PBEsol run on AlIn3N2P2 [Pmm2] finished: atomic volume = 19 Å^3/atom
SevenNet-l3i5 (machine-learned potential) run on Pt3Al4 [R-3m] finished: B0 = 148 GPa
r2SCAN run on ordered Ge0.5Si0.5O2 [F-43m] finished: theoretical band gap Eg = 5.1 eV
PBEsol+SOC run on CrPt [P4/mmm] finished: magnetization M = 0.0 μB per atom
PBEsol run on KNaO4Zn3 [Cm] finished: theoretical band gap Eg = 1.1 eV
PBEsol run on Ga2MgN4Sn [Pmm2], -1.2% uniaxial strain along [010] finished: energy relative to the unstrained structure = 1.197 meV/atom, uniaxial stress (tension positive) = -2.487 GPa
r2SCAN run on Ga2Sc [P6/mmm] finished: DOS within ~0.2 eV of EF = 0.360 states/eV per atom, average band velocity magnitude at EF = 6.175 10⁵ m/s
r2SCAN run on Mg3Sc2O6 [R3m] finished: formation energy per atom = -3.3 eV atom⁻¹
PET-OMAD-S (machine-learned potential) run on GeN4SiSn2 [I-4] finished: lowest optical phonon frequency at Γ (imaginary shown as negative) = -237.3 cm^-1
MS0 run on Al2InS8Sr2V [P-42m] finished: maximum local spin moment = 1.880 μB
PBEsol run on Ni3Pb4 [C2/m] finished: atomic volume = 20 Å^3/atom
Stillinger-Weber (force field) run on CdSSe2Zn2 [Imm2] finished: atomic volume = 23 Å^3/atom
PBEsol run on CdHgMg2Te4 [I-4], +3% biaxial strain in the (001) plane finished: atomic volume = 34 Å^3/atom
LDA run on inverse perovskite Ca3OSn, at 2 GPa finished: atomic volume = 20 Å^3/atom; vs lab value: Ca3OSn (Pm-3m) at ambient pressure: volume 22.59 Å³/atom (diffraction)
HSE06 run on Ba2CoO6Os [I4/mmm], on the lattice of Sr2CoOsO6 finished: magnetization M = 0.5 μB per atom
HSE06 run on Al6CrTa [P4/mmm] (remark: doubtful: it includes the strain energy of another functional's geometry) finished: formation energy per atom = -0.2 eV atom⁻¹
PBEsol run on sphalerite-type cadmium telluride, +3% shear strain between [001] and [110] finished: energy relative to the unstrained structure = 1.906 meV/atom, τ_shear = 0.595 GPa
SevenNet-0 (machine-learned potential) run on ordered Cs2.5K0.5P [P-6m2] finished: B0 = 13 GPa
AM05 run on Cd3SSe2 [P3m1] (remark: doubtful: it includes the strain energy of another functional's geometry) finished: formation energy per atom = -0.6 eV atom⁻¹
PBEsol run on As3Ir4MnY2 [P-4m2] (remark: not the ground state) finished: D_calc = 11.95 g/cm3, mean nearest-neighbour distance = 2.549 Å, unit-cell edge length a = 4.091 Å, lattice parameter c = 10.18 Å, mean distance between the yttrium site and the 16 closest atoms = 3.195 Å
PBEsol run on CuTeAsSe [R3m] finished: formation energy per atom = 0.0 eV atom⁻¹
rMS-RPBEl run on MgPtRh6 [C2/m], at 7.5 GPa finished: DOS within ~0.2 eV of EF = 1.045 states/eV per atom
r2SCAN run on OsRuZr8 [P-1], +0.8% uniaxial strain along [001] finished: distance from Os to its farthest first-shell neighbor = 2.833 Å, mean ε_trans = -0.235 %
rev-vdW-DF2 run on B27 iron monoboride (remark: doubtful: it includes the strain energy of another functional's geometry) finished: formation energy per atom = -0.4 eV atom⁻¹; vs lab value: formation enthalpy -71.1 kJ/mol (298 K)